Simulation summary

Formula & Space group & System & observed & Functional & Remark & Result \\
\hline
α-PbF2 & Pnma & (010) surface, 7.7 Å film & - & PBE+rVV10L & - & E_vac − E_CBM 2.2 eV \\
Si4TiV(010) & Amm2 & thickness t = 3.5 Å & - & optB88-vdW & - & workfunction 4.8 eV \\
Al2As2Ga3PSb2 & Cm & - & - & PBE+D3 & doubtful: it includes the strain energy of another functional's geometry & enthalpy of mixing ΔH_mix from the Cm end members Ga3Al2PAs4 and Ga3Al2PSb4 12.62 meV per atom \\
CaCl2-type calcium bromide & Pnnm & point defect I(Br), site fraction 1/16 & - & DFT-LDA & - & calculated largest eigenvalue gap in the neighborhood of the Fermi level 3.966 eV; calculated E_LUMO − E_HOMO 3.966 eV \\
Hf2ZrAl & Pmm2 & Sc substituting for Hf (next to 4 Al, 6 Hf and 2 Zr), 1 in 16 & - & r²SCAN & - & electronic DOS in a window of about ±0.4 eV centered on the Fermi energy 0.881 states/eV per atom \\
Ga4TeSeS2 & Cm & sheet, 2 layers & - & HSE06@PBE & doubtful & E_vac − E_CBM 4.2 eV \\
CdHg4Te5 & I-4m2 & - & Hg0.8Cd0.2Te (alloy, F-43m): highest zone-centre phonon = 153.7 cm⁻¹ (film, 30 K, far-infrared reflectivity) & GGA-PBE & without LO-TO splitting & highest-frequency Γ mode without LO–TO splitting 137 cm⁻¹ \\
Nb3Te4(0001) & P6_3/m & thickness t = 5.5 Å & - & r²SCAN & - & electronic DOS in a window of about ±0.2 eV centered on the Fermi energy 0.462 states/eV per atom \\
BST50 & I4mm & - & - & rigid-ion Morse (force field) & doubtful & V/N 12 Å3/atom \\
As5Ga3In2(11-20) & R3m & thickness t = 8.4 Å & - & GGA-PBE & - & mean distance to the closest neighbouring atom 2.513 Å; film thickness measured between the outermost atomic centers 7.182 Å; minimum atomic pair distance r_min 2.463 Å \\
β-gallium(II) sulfide & - & 2D slab, 1L & - & HSE06@PBE & - & E_vac − E_CBM 3.5 eV \\
Al2In2N3P & Pmm2 & - & - & r²SCAN & - & unit cell dimension a 3.425 Å; b lattice parameter 3.534 Å; cell length c 9.849 Å \\